Formula  Symmetry  System  Functional  Remark  Result  lab value
Mg6S5Te  C2  -  PET-OMat-S+D3(BJ) (machine-learned potential)  -  isotropic shear modulus μ (Hill approximation) 16.54 GPa; modulus of elasticity (Hill average) 45.09 GPa; isotropic Poisson ratio (VRH) 0.363; isotropic aggregate V_P 5.510 km/s; S-wave velocity of the polycrystalline material 2.558 km/s; Debye temperature derived from elastic moduli 298.4 K  -
In2SnGeTe4  P-1  P-1 order  MACE-MPA-0 (machine-learned potential)  -  isotropic shear modulus μ (Hill approximation) 17.46 GPa; modulus of elasticity (Hill average) 45.64 GPa; highest Γ-point phonon frequency of the simulation cell 121.9 cm⁻¹; total energy with respect to the P2/m-ordered phase -0.255 meV per atom; isotropic Poisson ratio (VRH) 0.307; isotropic aggregate V_P 3.143 km/s  -
NaCaP  F-43m  -  PBEsol+D3  -  isotropic shear modulus μ (Hill approximation) 23.14 GPa; modulus of elasticity (Hill average) 58.02 GPa; C11 77.49 GPa; C12 20.11 GPa; C44 20.04 GPa  -
Al2Cu  I4/mmm  -  PET-OMAD-S (machine-learned potential)  -  isotropic shear modulus μ (Hill approximation) 18.50 GPa; modulus of elasticity (Hill average) 52.16 GPa; ΔE relative to I4/mcm 64.05 meV per atom; isotropic Poisson ratio (VRH) 0.409; isotropic aggregate V_P 5.120 km/s; S-wave velocity of the polycrystalline material 2.005 km/s  Al2Cu (I4/mcm): shear modulus 41.4 GPa (4.2 K, ultrasonic pulse-echo), Poisson's ratio 0.34; Al2Cu (theta phase, I4/mcm): Young's modulus 109.9 GPa (4.2 K, pulse-echo-overlap ultrasound)
LaCdPO  R-3m  -  SevenNet-0 (machine-learned potential)  -  isotropic shear modulus μ (Hill approximation) 29.69 GPa; modulus of elasticity (Hill average) 78.62 GPa; C11 120.1 GPa; C12 57.27 GPa; C13 55.53 GPa; C33 97.53 GPa  -
K4Na2PBi  P-6m2  -  GGA-PBEsol  -  isotropic shear modulus μ (Hill approximation) 9.37 GPa; modulus of elasticity (Hill average) 23.50 GPa; C11 30.70 GPa; C12 12.31 GPa; C13 7.25 GPa; C33 29.36 GPa  -
RbCuF6  R-3  -  GGA-PBEsol  -  isotropic shear modulus μ (Hill approximation) 3.64 GPa; modulus of elasticity (Hill average) 10.19 GPa; C11 26.31 GPa; C12 13.31 GPa; C13 8.15 GPa  -
BaZn2O3  Immm  -  rigid-ion Morse (force field)  doubtful: it relaxed to a cell whose proportions differ from the given one's by over 8%  isotropic shear modulus μ (Hill approximation) 49.66 GPa; modulus of elasticity (Hill average) 131.1 GPa; isotropic Poisson ratio (VRH) 0.320; isotropic aggregate V_P 5.260 km/s; S-wave velocity of the polycrystalline material 2.704 km/s; Debye temperature derived from elastic moduli 384.6 K  -
Pb2Nd2ZnW2O12  R-3  -  MACE-MPA-0+D3(BJ) (machine-learned potential)  -  isotropic shear modulus μ (Hill approximation) 50.63 GPa; modulus of elasticity (Hill average) 133.2 GPa; C11 206.8 GPa; C12 114.7 GPa; C13 68.46 GPa; C33 177.0 GPa  -
Cr3Sn  Pm-3n  on the lattice of Cr3Al  SevenNet-0 (machine-learned potential)  -  isotropic shear modulus μ (Hill approximation) 61.05 GPa; modulus of elasticity (Hill average) 174.8 GPa; C11 573.8 GPa; C12 353.0 GPa; C44 40.14 GPa; isotropic Poisson ratio (VRH) 0.432  -
BaAuZn2Pb  I4mm  -  MACE-MPA-0 (machine-learned potential)  -  isotropic shear modulus μ (Hill approximation) 11.97 GPa; modulus of elasticity (Hill average) 32.63 GPa; C11 71.40 GPa; C12 14.12 GPa; C13 35.47 GPa; C33 45.70 GPa  -
Ba2OsN2  I4/mmm  -  PET-OMat-S (machine-learned potential)  -  isotropic shear modulus μ (Hill approximation) 23.05 GPa; modulus of elasticity (Hill average) 61.13 GPa; C11 87.68 GPa; C12 45.45 GPa; C13 36.39 GPa; C33 116.9 GPa  -